First-principles data

Q: What does DFT (r2SCAN) give for YHfB4 [P6/mmm] (remark: doubtful: two programs disagree under PBEsol)?
A: The resistivity from phonons at 300 K (along c) is 10.19 μΩ cm.

Q: What does PET-OMat-S (machine-learned potential) give for BiRuSe [P2₁/c]?
A: The formation energy is -0.2 eV/atom.

Q: What does DFT (r2SCAN) give for Mo₄Nb₃ [R3m]?
A: The resistivity at 300 K is 6 μΩ cm.

Q: What does DFT-PBEsol give for AsAu₂Ba₄P [P2/m] (remark: doubtful)?
A: The electron effective mass is 0.24 m_e.

Q: What does hybrid DFT (HSE06) give for Cd4SSeTe2 [Amm2]?
A: The electron effective mass is 0.12 m_e.

Task: estimate the DFT (r2SCAN) result for Ti2SiGeO8 [I-4m2].
Answer: static dielectric constant 32

Task: estimate the hybrid DFT (HSE06) result for Ti3VC2P2 [P3m1] (remark: doubtful: it includes the strain energy of another functional's geometry).
Answer: formation energy -1.1 eV/atom

Task: estimate the DFT (r2SCAN) result for AlP [P42/mnm] (+1.5% biaxial strain in the (100) plane).
Answer: lowest optical phonon at the zone centre (negative if imaginary) 56.38 cm⁻¹, mean electronic relative permittivity 7.153 and long-wavelength refractive index (mean over directions) 2.674
In experiments on unstrained AlP (F-43m), the electronic permittivity is 7.54 and the refractive index is 3.03 (near the band-gap wavelength).

Q: What does DFT-PBEsol give for Cu₂MgTa [P4/mmm]?
A: The elastic constant C13 is 105.0 GPa, the elastic constant C33 is 139.5 GPa, the elastic constant C44 is 93.84 GPa, the Drude plasma energy (mean over directions) is 6.431 eV, the Drude plasma energy (in the basal plane) is 6.974 eV and the Drude plasma energy (along c) is 5.178 eV.

Q: What does PET-OMat-S (machine-learned potential) give for half-Heusler RuTeZr?
A: The formation energy is -0.7 eV/atom.

Q: What does DFT-PBEsol give for CdGaSbSe [R3m]?
A: The elastic constant C44 is 19.43 GPa, the Poisson's ratio (Hill average) is 0.305, the longitudinal speed of sound in a polycrystal is 3.851 km/s, the transverse speed of sound in a polycrystal is 2.038 km/s and the elastic Debye temperature is 222.8 K.

Task: estimate the DFT (r2SCAN) result for Al₃V₂ [C2/m].
Answer: lowest optical phonon at the zone centre (negative if imaginary) 200.3 cm⁻¹